NaLaRuH6 (space group F-43m) | PET-OMAD-S (machine-learned potential) | lowest zone-center optical phonon frequency (negative if imaginary) 129.9 cm-1
B₄PAsSb₂ (space group Pmm2, #25) | DFT (LDA) (remark: doubtful: the gap is so narrow that the bands may be inverted) | electron effective mass m* 0.33 m0
ordered Zr₁.₅Ti₁.₅Te₂ (space group Amm2, #38) | optB88-vdW | DOS near EF (about ±0.4 eV) 0.808 states/eV per atom
RuZnGa₂ (space group P4/mmm, #123) | GAM | enthalpy of formation -0.34 eV per atom
ZrNi₂Si₂ (space group I4/mmm, #139) | TM | volume per atom 13.4 Å³/atom [measured: volume = 13.61 Å³/atom (diffraction)]
ZrCoGe₂Si₂ (space group R3m, #160) | AM05 | theoretical E_gap 0.00 eV
sphalerite (zinc monosulfide), -3% biaxial strain in the (111) plane | HSE06+BSE | refractive index at λ = 589 nm from the Bethe–Salpeter equation 2.592 [measured: unstrained ZnS (cubic, F-43m): refractive index = 2.35 (at 633 nm, bulk, mean index)]
BaCaFe (space group P21/m) | PBEsol+SOC | total magnetic moment per atom 0.74 μB per atom
Zn8Se3Te5 (space group P3m1) | DFT-r2SCAN | directionally averaged hole effective mass (harmonic mean) 0.288 m0
ordered AlP₀.₇₅As₀.₂₅ (space group R3̄m, #166) | HSE12s | DOS near EF (about ±0.2 eV) 0.199 states/eV per atom
Mn₂PtGe (space group P4/mmm, #123) | DFT-r2SCAN (remark: without LO-TO splitting) | top zone-centre optical mode 247 cm-1
LaIn₂BiS₄ (space group P2/m, #10) | DFT-HSE06 | theoretical E_gap 0.76 eV
PbFeO₃ (space group Pm3̄m, #221) | MACE-MPA-0 (machine-learned potential) (remark: without LO-TO splitting) | top zone-centre optical mode 468 cm-1
RuCuAl₂ (space group Cmmm, #65) | DFT-PBEsol (remark: without LO-TO splitting) | top zone-centre optical mode 416 cm-1
PdCuGa₂ (space group Fm3̄m, #225) | DFT (LDA) | enthalpy of formation -0.32 eV per atom
PSeCl (space group P3m1, #156) | rVV10 | bulk elastic modulus 36 GPa
In₂GaPSb₂ (space group P3m1, #156) | MACE-MPA-0 (machine-learned potential) | VRH shear modulus G 21.55 GPa | aggregate Young's modulus Y (VRH) 56.44 GPa | c11 83.89 GPa | c12 34.37 GPa | c13 28.86 GPa | c33 93.13 GPa
SrFeOsO₆ (space group P312, #149) | rMGGAC (remark: doubtful) | maximum local spin moment 1.836 μB
D022 VAl3 (space group I4/mmm), -1.6% uniaxial strain along [100] | DFT-r2SCAN | lowest zone-center optical phonon frequency (negative if imaginary) 230.5 cm-1
ZrV3P2 (space group I4mm) | DFT-r2SCAN (remark: without LO-TO splitting) | top zone-centre optical mode 423 cm-1
Mg4LaAg (space group P4/mmm), on the lattice of Mg4ScAg | DFT-PBEsol | DOS near EF (about ±0.2 eV) 0.549 states/eV per atom
YZnGa (space group P6₃mc, #186) | DFT-r2SCAN (remark: without LO-TO splitting) | top zone-centre optical mode 216 cm-1
TaW₅ (space group P3̄m1, #164) | DFT-HSE06 | volume per atom 16.1 Å³/atom
MoTaO₄ (space group P4̄2₁m, #113) | DFT-r2SCAN | density 8.282 g/cm3 | average distance from each atom to its closest neighbor 1.981 angstrom | cell length a 4.868 angstrom | c-axis length 5.768 angstrom | mean Ta-site bond distance (CN = 6) 2.037 angstrom
Li₂HgSnSeTe₃ (space group Cm, #8) | DFT-r2SCAN | enthalpy of formation -0.63 eV per atom
ordered AlP₀.₅As₀.₅ (space group P3m1, #156), -1.5% uniaxial strain along [0001] | DFT (LDA) | volume per atom 21.0 Å³/atom
Sr₃SiO₅ (strontium oxyorthosilicate) (space group P4̄3m, #215) | MACE-MPA-0+D3(BJ) (machine-learned potential) | longitudinal wave velocity of the polycrystalline aggregate 5.643 km/s | aggregate shear-wave velocity VS 3.071 km/s | Debye temperature from elastic constants 405.2 K
Zr3TiO8 (space group P-43m), +1.6% biaxial strain in the (001) plane, other dimensions held | DFT-HSE06 | theoretical E_gap 5.06 eV
PbSbO₂Br (space group P2₁/m, #11) | DFT-r2SCAN | enthalpy of formation -1.36 eV per atom
CaRu₂GeAs (space group I4mm, #107), on the lattice of SrRu2GeAs | DFT-r2SCAN | average distance from each atom to its closest neighbor 2.615 angstrom | mean Ca-site bond distance (CN = 22) 3.578 angstrom
CsRb3I8 (space group Cm) | DFT-r2SCAN | volume per atom 53.6 Å³/atom
AgY₂ScC (space group P4/mmm, #123) | DFT-r2SCAN | volume per atom 21.7 Å³/atom